{"compound": "brookite TiO2", "space_group": "Pbca, orthorhombic", "system": "(010) facet, d_slab = 4.6 Å", "measured": "TiO2 (anatase, I41/amd): ionisation energy 7.3 eV (valence band maximum relative to vacuum)", "method": "DFT-PBE", "E_vac − E_VBM [eV]": 8.08}
{"compound": "chalcopyrite MgSiN2", "system": "neutral N monovacancy, periodic cell with 32 atoms", "method": "PBE+D3", "net μ_spin per cell [Bohr magnetons]": 0.994, "highest spin magnetic moment among all atomic sites [Bohr magnetons]": 0.397}
{"compound": "anti-CdCl2-type Cs2O", "space_group": "R-3m, rhombohedral", "system": "(11-20) facet, d_slab = 18.6 Å", "measured": "Cs2O (R-3m): electron affinity 0.6 eV (approximate)", "method": "HSE06@PBE", "electron affinity [eV]": 1.18}
{"compound": "AgCuIn4", "space_group": "I422, tetragonal", "system": "(100) facet, d_slab = 10.2 Å", "method": "DFT-PBEsol", "γ_surf [J m-2]": 0.71}
{"compound": "D022 TiAl3", "space_group": "I4/mmm", "system": "(100) surface, 3.8 Å film", "method": "DFT-PBEsol", "nearest-neighbor distance averaged over all atoms [angstrom]": 2.688, "distance between the top and bottom atomic planes of the slab [angstrom]": 2.070, "minimum interatomic distance [angstrom]": 2.672}
{"compound": "Ga2Al3NP4", "space_group": "Cm, monoclinic", "system": "Sn atom occupying a Ga lattice site (next to 4 P), on 1 of 6 sublattice sites", "method": "DFT-PBEsol", "lattice constant a [angstrom]": 12.33, "cell length b [angstrom]": 3.725, "unit-cell parameter c [angstrom]": 9.157, "average distance from the impurity site to the 4 nearest atoms [angstrom]": 2.477, "volumetric strain based on volume per atom [%]": 1.470}
{"compound": "Zn4Sn3GeO12", "space_group": "Cm, monoclinic", "method": "DFT-PBE", "ρ [g/cm³]": 4.433, "nearest-neighbor distance averaged over all atoms [angstrom]": 1.919, "lattice constant a [angstrom]": 14.89, "cell length b [angstrom]": 5.953, "unit-cell parameter c [angstrom]": 10.34, "conventional unit cell angle β [deg]": 133.9}
{"compound": "β-Pt2Si", "measured": "Pt2Si (I4/mmm): volume 15.49 Å³/atom (diffraction)", "method": "MACE-MPA-0 (machine-learned potential)", "volume [Å³/atom]": 14.8}
{"compound": "Pd2SeTe", "space_group": "P-6m2, hexagonal", "method": "SevenNet-l3i5 (machine-learned potential)", "ΔHf [eV/atom]": -0.31}
{"compound": "Ge18SnSi", "space_group": "Cm, monoclinic", "method": "GFN1-xTB (tight binding)", "longitudinal acoustic velocity (polycrystalline average) [km s⁻¹]": 4.758, "speed of sound (shear waves, polycrystal) [km s⁻¹]": 2.533, "elastic-constant Debye temperature TD [K]": 289.7}
{"compound": "beta-Si3N4", "system": "neutral N monovacancy (site 2 of 2), periodic cell with 28 atoms", "method": "DFT-PBEsol", "mean outward relaxation of the nearest neighbours around the defect [angstrom]": -0.104, "displacement d_max of the most displaced host atom [angstrom]": 0.205}
{"compound": "spinel CdIn2O4", "space_group": "Fd-3m", "measured": "volume 13.75 Å³/atom (diffraction)", "method": "DFT-PBE", "volume [Å³/atom]": 14.4}
{"compound": "Ca3Ag3As2P", "space_group": "P-62m, hexagonal", "method": "SevenNet-0 (machine-learned potential)", "volume [Å³/atom]": 21.3}
{"compound": "Ge7Si5", "space_group": "P3m1, trigonal", "system": "As atom occupying a Ge lattice site (site 6 of 7), 3.57% As-doped", "method": "DFT-PBE", "lattice constant a [angstrom]": 3.977, "unit-cell parameter c [angstrom]": 19.65, "average distance from the impurity site to the 4 nearest atoms [angstrom]": 2.503, "volumetric strain based on volume per atom [%]": 0.314}
{"compound": "HfZr2Ni3Al3", "space_group": "Amm2, orthorhombic", "method": "DFT-PBEsol", "lattice constant a [angstrom]": 3.441, "cell length b [angstrom]": 11.81, "unit-cell parameter c [angstrom]": 6.846, "ρ [g/cm³]": 7.379, "nearest-neighbor distance averaged over all atoms [angstrom]": 2.551, "minimum interatomic distance [angstrom]": 2.419}
{"compound": "2H-SnS2", "system": "free-standing 2D crystal, 1L", "measured": "SnS2 (P-3m1): ionisation energy 6.54 eV", "method": "r²SCAN+rVV10", "E_vac − E_VBM [eV]": 7.07}
{"compound": "wurtzite CdSe", "space_group": "P63mc, hexagonal", "measured": "a = 4.3, c = 7.02 Å (hexagonal, single crystal)", "method": "DFT (r2SCAN)", "lattice constant a [angstrom]": 4.343, "unit-cell parameter c [angstrom]": 7.084}
{"compound": "rock-salt TiN", "space_group": "Fm-3m, cubic", "system": "(110) facet, d_slab = 5.9 Å", "measured": "TiN (Fm-3m): work function 4.5 eV", "method": "DFT-PBE", "work function [eV]": 3.23}
{"compound": "WSe2", "space_group": "P63/mmc, hexagonal", "system": "neutral native Se interstitial, -1.2% biaxial (0001) strain, 24-atom supercell, W-rich conditions", "method": "MACE-MPA-0+D3(BJ) (machine-learned potential)", "formation energy E_f [eV]": 3.31}
{"compound": "RbBSe3", "space_group": "P21/c, monoclinic", "system": "(010) facet, d_slab = 6.1 Å", "method": "SevenNet-l3i5 (machine-learned potential)", "γ_surf [J m-2]": 0.06}
{"compound": "FeSb2", "space_group": "Pnnm, orthorhombic", "system": "(001) facet, d_slab = 5.0 Å", "method": "DFT-PBE", "work function [eV]": 4.14}
{"compound": "Li2In5Ag", "space_group": "I4/mmm", "method": "DFT (r2SCAN)", "volume [Å³/atom]": 21.4}
{"compound": "NiSi", "space_group": "Pmmn, orthorhombic", "system": "(001) facet, d_slab = 9.4 Å", "method": "DFT (r2SCAN)", "N(E) within ~0.2 eV of EF [states/eV per atom]": 0.400}
{"compound": "MoVS4", "space_group": "P-6m2, hexagonal", "system": "Sc atom occupying a vanadium lattice site, on 1 of 4 sublattice sites", "method": "DFT (LDA)", "remark": "doubtful: it includes the strain energy of another functional's geometry", "energy of substitution [eV]": -0.07}